## ScP3O9 (space group R32)
DD-r²SCANH results
theoretical band gap: 11.04 eV

## TiCrAs (space group P4/nmm)
DFT-r2SCAN results
maximum on-site magnetic moment: 2.66 μ_B
magnetization: 0.00 T
abs(P(E_F)): 0.0 %
energetic preference for ferromagnetism over the lowest-lying alternative ordering: -329.1 meV per magnetic atom

## elpasolite Rb₂NaYF₆
DFT-r2SCAN results
theoretical density: 3.83 g/cm3
crystal binding energy relative to isolated atoms: 4.78 eV per atom

## (H₃O)₄K₃Li(SO₄)₄ (space group P1)
r²SCAN+rVV10 results
theoretical band gap: 5.96 eV

## Cu₃Fe₄ScO₁₂ (space group Im3̄)
r²SCAN+U results
compression modulus: 213 GPa

## Y₂WO₆ (space group I4̄2m)
DFT-PBE results
mean atomic volume: 14.6 Å^3/atom
lab value: Y2WO6 (P212121): volume = 13.01 Å³/atom (diffraction)

## Cs2TiMoN4 (space group F-43m)
DFT-PBE results
mean atomic volume: 20.6 Å^3/atom

## Be6O3(BO3)2 (space group C2/c)
DFT-r2SCAN results
enthalpy of formation: -2.76 eV per atom

## monoclinic CoSb2 (space group P21/c)
DFT-HSE06 results
theoretical band gap: 0.00 eV
lab value: band gap = 0.17 eV (thermal gap)

## ZrV₂H₄ (space group I4₁/a)
DFT-r2SCAN results
magnetic moment per atom: 0.00 μ_B/atom

## SrZnOTe (space group P6₃mc)
DFT-HSE06 results
mean atomic volume: 23.6 Å^3/atom

## Be₂GaAlO₅ (space group C2)
DFT-r2SCAN results
enthalpy of formation: -2.67 eV per atom

## AgInSn₂S₆ (space group P3̄1m)
DFT-HSE06 results
magnetic moment per atom: 0.00 μ_B/atom

## Na2S (space group Pnma)
DFT-r2SCAN results
theoretical density: 2.05 g/cm3
energy relative to competing phases: 35 meV per atom
crystal binding energy relative to isolated atoms: 2.94 eV per atom
lab value: Na2S (Fm-3m): cohesive energy = 2.94 eV per atom (heats of formation); Na2S (cubic, Fm-3m): density = 1.856 g/cm³ (287 K)

## BaCaSn (space group Pnma), temperature: 300, doping: 20
scattering in proportion to the density of states in r²SCAN with spin-orbit coupling results
Seebeck coefficient at 300 K and an electron concentration of 10²⁰ cm⁻³ with a scattering rate proportional to the density of states: -16 μV/K
Seebeck coefficient α at 300 K for 10²⁰ cm⁻³ hole doping with relaxation time τ ∝ 1/DOS: 146 μV/K

## NdCoGa (space group Pnma)
DFT-PBE results
compression modulus: 85 GPa

## Pb₂TiVO₆ (space group I4mm)
r²SCAN+U results
theoretical band gap: 1.84 eV

## Na₃FeF₆ (space group P2₁/c)
r²SCAN+U results
remark: the magnetic order is undecided
maximum on-site magnetic moment: 4.09 μ_B
magnetization: 0.00 T
energetic preference for ferromagnetism over the lowest-lying alternative ordering: 0.0 meV per magnetic atom

## CsSn (space group I4₁/a)
DFT-r2SCAN results
enthalpy of formation: -0.36 eV per atom

## SrPtSi (space group P-6m2)
DFT-r2SCAN results
theoretical density: 7.37 g/cm3
energy relative to competing phases: 130 meV per atom
crystal binding energy relative to isolated atoms: 5.01 eV per atom
Fermi-level density of states: 0.70 per eV per atom

## Cr₂OSe₂ (space group I4/mmm)
r²SCAN+rVV10 results
maximum on-site magnetic moment: 2.32 μ_B
magnetization: 0.00 T
energetic preference for ferromagnetism over the lowest-lying alternative ordering: -265 meV per magnetic atom

## KCuC₂ (space group P4₂/mmc)
DFT-r2SCAN results
Debye sound velocity: 1.85 km s⁻¹
maximum speed of sound in any direction: 9.15 km s⁻¹
minimum acoustic velocity v_min over all propagation directions: 0.88 km s⁻¹
Z_ac (polycrystalline): 11.2 MRayl
Cahill minimum thermal conductivity κ_min at 300 K: 0.65 W/(m K)

## BaAl2O4 (space group Ama2)
DFT-r2SCAN results
enthalpy of formation: -3.33 eV per atom
lab value: BaAl2O4 (P63): formation enthalpy = -2324 kJ/mol, or -3.441 eV/atom (298 K, Kubaschewski's thermochemical tables)

## Gd₂Cr₂C₃ (space group C2/m)
DFT-r2SCAN results
mean atomic volume: 13.8 Å^3/atom

## hexagonal perovskite CsVCl₃
DFT-HSE06 results
maximum on-site magnetic moment: 2.45 μ_B
magnetization: 0.00 T
energetic preference for ferromagnetism over the lowest-lying alternative ordering: -109 meV per magnetic atom
lab value: ordered moment = 1.97 μB (CsNiCl3 type, for V)

## KYS₂ (space group P6₃/mmc)
r²SCAN+rVV10 results
theoretical density: 3.13 g/cm3
energy relative to competing phases: 6 meV per atom
crystal binding energy relative to isolated atoms: 5.05 eV per atom

## Pb₇Th₃Si₆O₂₅ (space group P3)
DFT-r2SCAN results
mean atomic volume: 14.9 Å^3/atom

## Tl₃PbXeF₅ (space group P4/nmm)
r²SCAN+rVV10 results
enthalpy of formation: -1.91 eV per atom

## Li₃CaF₅ (space group Immm)
DFT-r2SCAN results
enthalpy of formation: -3.47 eV per atom

## orthorhombic perovskite SrOsO₃
DFT-r2SCAN results
mean atomic volume: 12.3 Å^3/atom

## LiRhIrSb (space group P4/nmm), no spin
DFT-r2SCAN results
shear elastic modulus: 73 GPa
Young's modulus E: 193 GPa

## Y₄Bi₂Te₃ (space group R3̄m)
r²SCAN+rVV10 results
mean atomic volume: 33.6 Å^3/atom